## ordered In0.5Ga0.5Sb (Pmc2_1), Al substitutional on In (AlIn), 1 out of 8
r2SCAN+SOC results
remark: doubtful: it includes the strain energy of another functional's geometry
substitutional energy: -0.02 eV

## CsLiPbSe2, (001)-cut slab, roughly 10 angstroms thick, using the ordered phase's crystallographic axes, outermost cesium atoms replaced by rubidium
DFT (LDA) results
ionization potential (IP): 4.11 eV

## SnS (tin monosulfide) (Cmc2_1)
OFR2 results
calculated VBM–CBM gap: 0.99 eV
observed: SnS (orthorhombic layered, Pnma): band gap = 1.15 eV (80 K, optical absorption)

## Ru3Co2Ni2 (Cm), (010)-oriented surface, 6.4 Å thick film
DFT (r2SCAN) results
remark: doubtful: it includes the strain energy of another functional's geometry
γ_surf: 2.57 J/m2

## Ti3HfCN3 (Amm2), neutral C self-interstitial (C_i), relative to the pure elements, supercell of 32 atoms
MS0 results
remark: doubtful: it includes the strain energy of another functional's geometry
energy of formation: 5.42 eV

## MgIn2SnO6 (R3)
DD-r2SCANH results
calculated VBM–CBM gap: 4.35 eV

## NiAgCu2 (R3m), (11-20)-oriented surface, 6.6 Å thick film
DFT (r2SCAN) results
magnetization M: 0.16 μB per atom

## CrPt5 (Cmmm), (010)-oriented surface, 11.7 Å thick film
DFT-PBEsol results
γ_surf: 1.99 J/m2